When monoclinic KO₃Cl is calculated with MACE-MPA-0 (machine-learned potential), the volume is 19.1 Å³/atom. In the lab, it shows a volume of 17.05 Å³/atom (diffraction).

When In₂GaSb₂As(0 1 0) surface [Cm] (6.7 Å film) is calculated with DFT-PBE, the ionization potential is 4.73 eV.

When Sc₂Pt₃Si₂ [Pbam] is calculated with DFT-r2SCAN, the volume is 16.0 Å³/atom. Experiment gives it a volume of 15.87 Å³/atom (298 K, diffraction).

When a sheet of ZrSSe [P-3m1] (2 layers) is calculated with PBE0@PBE, the electron affinity is 4.46 eV.

We ran mBJ on In₄AlAs₅ [Cm] and found that its calculated widest gap near the Fermi level is 0.910 eV and its calculated gap between filled and empty levels is 0.910 eV.

When CaCdBi₄O₁₂ [Pm] is calculated with DFT-r2SCAN, the formation energy is -1.13 eV/atom.

We ran DFT-r2SCAN on P substituting for S (PS) (site 1 of 3) in Cd₄ZnS₃Se₂ [Cm] (1 in 9) and found that its lattice constant a is 7.161 Å, its lattice constant b is 4.137 Å, its lattice constant c is 17.41 Å, its mean distance from the doped site to its 4 nearest neighbours is 2.495 Å and its change in volume per atom is -0.160 %.

We ran DFT-PBE on Hf₄Co₇Ge₆ [Im3̄m] and found that its density of states within about 0.4 eV of the Fermi level is 0.450 states/eV per atom.

We ran MS2 on Pb substituting for In (PbIn) (site 3 of 3) in In₅P₃As₂ [Cm] (1 in 15) (remark: doubtful: it includes the strain energy of another functional's geometry) and found that its substitution energy is 1.50 eV.

When TiWCr₂C₂ [P4mm] is calculated with MACE-MPA-0 (machine-learned potential), the elastic constant C44 is 121.9 GPa, the Poisson's ratio (Hill average) is 0.282, the longitudinal speed of sound in a polycrystal is 7.175 km/s, the transverse speed of sound in a polycrystal is 3.953 km/s and the elastic Debye temperature is 592.7 K.

When Si₂CGe [Pmn2₁] is calculated with PET-MAD-S 1.6 (machine-learned potential), the volume is 14.8 Å³/atom.

When S substituting for I (SI) in KO₄I [I4₁/a] (1 in 4) is calculated with DFT (LDA), the net spin moment of the cell is 1 μB and the largest spin moment on one atom is 0.210 μB.

We ran MACE-MPA-0 (machine-learned potential) on a neutral Cu vacancy (VCu) in Cu [Fm3̄m] (27-atom cell, from the pure elements) and found that its formation energy is 1.07 eV. Experimentally, Cu (fcc, Fm-3m) has a vacancy formation energy of 1.29 eV.

When a (010) film of HfSnO4 (about 10 Å thick ({110} on the underlying tetragonal axes), with Se for the outermost O) is calculated with DFT-PBEsol, the mean distance to the nearest neighbour is 2.106 Å, the height between the outermost atoms is 11.04 Å and the distance from a replaced site to the nearest atom of the rest of the film is 2.552 Å.

We ran PBEsol+D3(BJ) on the (100) surface of CdZn2S3 [I-4m2] (7.9 Å film) and found that its ionization potential is 6.04 eV.

We ran DFT-PBEsol on O substituting for P (OP) in a sheet of BP (1 in 16) and found that its electron affinity is 4.16 eV.